Tb2Ni2Sn (P4/mbm): calculated and measured properties

Lattice constant c. Calculations give 3.678 Å with DFT-PBE and 3.614 Å with DFT-PBEsol. In the lab it is 3.717 Å (single crystal, single-crystal X-ray diffraction).

Lattice constant a. Calculations give 7.384 Å with DFT-PBE and 7.214 Å with DFT-PBEsol. Measurements give 7.326 Å (single crystal, single-crystal X-ray diffraction).